Li₃VO₄ (space group Pmn2₁) ((001)-plane biaxial strain: -0.75%) was studied in GGA-PBEsol, where its static permittivity equals 7. As measured, unstrained Li3VO4 (Pmn21) has a static permittivity of 6.65 (powder, microwave dielectric measurement). Al3As2Sb (space group Imm2) (+2.4% uniaxial strain along [100]) was studied in GGA-PBEsol (remark: doubtful), where its static permittivity equals 13. Within GGA-PBEsol, InGaO₃ (space group R3c) ((0001)-plane biaxial strain: -3%) is found to have a static permittivity of 13. hexagonal La2O3 (space group P-3m1) (+2% biaxial strain in the (0001) plane) was studied in GGA-PBE (remark: doubtful: the differences between the cells may be largely numerical noise or rounding), where its static permittivity equals 37. In experiments on unstrained La2O3 (hexagonal, P-3m1), the static permittivity is 30. Within GGA-PBEsol, ordered ZnS₀.₅Se₀.₅ (space group P3m1) is found to have a static permittivity of 10. chalcopyrite MgSiP₂ (space group I4̄2d) ((001)-plane biaxial strain: +3%) was studied in GGA-PBE (remark: doubtful), where its static permittivity equals 12. Within GGA-PBE, ordered LiTa₀.₅Nb₀.₅S₃ (space group R3) (+2% (0001) biaxial strain, out-of-plane dimension fixed) (remark: doubtful) is found to have a static permittivity of 64. AgLiTa₂O₆ (space group R3) was studied in GGA-PBE, where its static permittivity equals 61. tetragonal zircon BiVO4 (space group I41/amd) was studied in GGA-PBEsol, where its static permittivity equals 35. When BiVO4 (C2/c) is measured, the static permittivity is 68 (ceramic, microwave frequency). ordered Cd₀.₅Zn₀.₅S₀.₅Se₀.₅ (space group Pmc2₁) ([010] axis strained by +2.4%, remaining dimensions unchanged) was studied in GGA-PBEsol (remark: doubtful), where its static permittivity equals 11. Ca₂VN₃ (space group C2/c) was studied in GGA-PBEsol, where its static permittivity equals 17. Within GGA-PBE, orthorhombic SrF₂ (strained +1.2% in shear between [001] and [010]) is found to have a static permittivity of 11. In experiments on unstrained SrF2 (Fm-3m), the static permittivity is 6.5 (300 K, at 500 Hz-100 GHz). Within GGA-PBEsol, ZnS (space group F4̄3m) (fixed ZnSe cell) is found to have a static permittivity of 12. In experiments on unstrained ZnS (β, F-43m), the static permittivity is 8.6 (300 K). Ca₂SbCl (space group P3m1) was studied in GGA-PBEsol, where its static permittivity equals 11. α-B (space group R-3m) (+1.5% uniaxial strain along [1-100]) was studied in GGA-PBEsol, where its static permittivity equals 10. As measured, unstrained B (β-rhombohedral, R-3m) has a static permittivity of 10.6 (DC). Within GGA-PBEsol, ordered Cd₀.₇₅Mg₀.₂₅S₀.₅Se₀.₅ (space group Cmm2) (remark: doubtful) is found to have a static permittivity of 9. Within GGA-PBE, YGaAl₂N₄ (space group P3m1) is found to have a static permittivity of 11. Within PBE+D3(BJ), BiYO₂Te (space group I4mm) ([100] axis strained by +2.4%, remaining dimensions unchanged) (remark: doubtful) is found to have a static permittivity of 67. Within GGA-PBEsol, zincblende AgI (initial space group I4̄m2) (remark: doubtful) is found to have a static permittivity of 7. In experiments on it, the static permittivity is 10 (sphalerite). KGaF₄ (space group I4̄m2) was studied in GGA-PBE, where its static permittivity equals 7. ordered Ga₀.₅Al₀.₅N (space group R3m) was studied in GGA-PBEsol, where its static permittivity equals 9. 1T-SnSSe ((0001)-plane biaxial strain: +1.2%) was studied in PBE+D3(BJ) (remark: doubtful), where its static permittivity equals 19. Within GGA-PBE, Si (space group I-43m) (+1.2% uniaxial strain along [001]) is found to have a static permittivity of 12. In the lab, unstrained Si (Fd-3m) shows a static permittivity of 12 (intrinsic). Within r²SCAN, In₃ScAl₂N₆ (space group P31m) (-2.4% strain applied along the [112̄0] axis) is found to have a static permittivity of 11. CaTiO₃ (space group P4mm) was studied in GGA-PBE, where its static permittivity equals 21. As measured, CaTiO3 (Pnma) has a static permittivity of 167.7 (ceramic, 298 K, at 1 MHz). geikielite (MgTiO₃) (space group R3̄) was studied in GGA-PBEsol, where its static permittivity equals 19. When it is measured, the static permittivity is 16 (ceramic, at 1 MHz). ordered Sc₀.₅In₀.₅N (space group R3̄m) (+2% (0001) biaxial strain, out-of-plane dimension fixed) was studied in GGA-PBE (remark: doubtful), where its static permittivity equals 68. YGaN₂ (space group R3̄m) (fixed ScGaN₂ cell) was studied in GGA-PBEsol, where its static permittivity equals 29. Within GGA-PBE, MgLa₂TiO₆ (space group R3̄) is found to have a static permittivity of 78. Measurements on La(Mg0.5Ti0.5)O3 (alloy, cubic) find a static permittivity of 26.5. AlAsO₄ (space group I4̄) (-2% strain applied along the [001] axis) was studied in GGA-PBEsol, where its static permittivity equals 4. Within GGA-PBE, BCT-ZnO ([001] axis strained by +2%, remaining dimensions unchanged) (remark: doubtful) is found to have a static permittivity of 11. In the lab, unstrained ZnO (P63mc) shows a static permittivity of 8.5 (300 K). Within GGA-PBE, MgZnO2 (space group P3m1) (at 5 GPa) is found to have a static permittivity of 7.